DFT results

## ZnGaAlO$_{4}$ (#74), +3% biaxial strain parallel to (100)
PBE0@PBE results
calculated bandgap: 5.3 eV

## BaTiO$_{3}$ (#221), keeping the SrTiO$_{3}$ lattice
GW (G0W0@LDA) results
calculated bandgap: 3.2 eV
experimental value: unstrained BaTiO3 (Pm-3m): band gap 3.41 eV (thermal gap from high-temperature equilibrium conductivity (above 600 C), conductivity minimum vs PO2)

## WTeSe, sheet
DFT (r2SCAN) results
formation energy per atom: -0.3 eV atom⁻¹

## cubic perovskite NaMgF$_{3}$
r2SCAN+rVV10 results
formation energy per atom: -3.5 eV atom⁻¹
experimental value: NaMgF3 (Pnma): formation enthalpy -1716 kJ/mol (298 K)

## LuNbN$_{2}$F$_{2}$ (#115)
DFT (PBE) results
formation energy per atom: -2.2 eV atom⁻¹

## Mg3CdO4 (Pm-3m), -1.5% biaxial strain in the (111) plane
DFT (PBE) results
remark: doubtful
directionally averaged hole effective mass (harmonic mean): 0.725 m_0

## 1T-HfS$_{2}$ (#164), (0001) biaxial strain, ε$_{∥}$ = +3%, ε$_{⊥}$ = 0
PBE+D3(BJ) results
frequency of the lowest Γ-point optical mode (negative values denote imaginary frequencies): 141.6 cm-1
average high-frequency dielectric constant: 8.191
direction-averaged n(0): 2.862
experimental value: unstrained HfS2 (CdI2 type, P-3m1): electronic permittivity 5.3 (in the basal plane, 298 K, infrared reflectance); unstrained HfS2 (P-3m1): refractive index 2.49

## WS$_{2}$, ultrathin sheet, biaxial strain ε$_{∥}$ = -1%
DFT (PBE) results
average nearest-neighbor distance ⟨d$_{NN}$⟩: 2.422 Å
vertical distance between the top and bottom atoms: 3.509 Å
smallest first-neighbour distance of tungsten: 2.400 Å
longest W–neighbour distance in the first coordination sphere: 2.758 Å

## HgCl2, sheet
PBE0@PBE results
E$_{vac}$ − E$_{CBM}$: 4.3 eV

## Al2Co (P4/mmm)
SCAN results
calculated bandgap: 0.0 eV

## Li$_{3}$Cr$_{2}$FeO$_{6}$ (#12)
PBE+U results
net magnetic moment μ: 0.0 μB per atom

## ZrTaC$_{2}$ (#123), +1.6% biaxial strain parallel to (001)
DFT (r2SCAN) results
average DOS within approximately ±0.2 eV of the Fermi level: 0.271 states/eV per atom
mean magnitude of the group velocity on the Fermi surface: 7.965 10⁵ m/s

## K2PbCuBr6 (Fm-3m)
DFT (r2SCAN) results
formation energy per atom: -1.3 eV atom⁻¹

## β-CoGa, (110) biaxial strain, ε$_{∥}$ = +3%, ε$_{⊥}$ = 0
WC results
average DOS within approximately ±0.2 eV of the Fermi level: 0.687 states/eV per atom
mean magnitude of the group velocity on the Fermi surface: 2.543 10⁵ m/s

## IrCo$_{3}$Si$_{4}$ (#146), [0001] axis strained uniaxially by +1%
DFT (r2SCAN) results
E$_{strained}$ − E$_{unstrained}$: 1.145 meV atom⁻¹
uniaxial stress (tension positive): 3.213 GPa

## MnGa4 (Im-3m), +3.6% biaxial strain in the (001) plane
DFT (PBEsol) results
remark: doubtful
E$_{strained}$ − E$_{unstrained}$: 25.07 meV atom⁻¹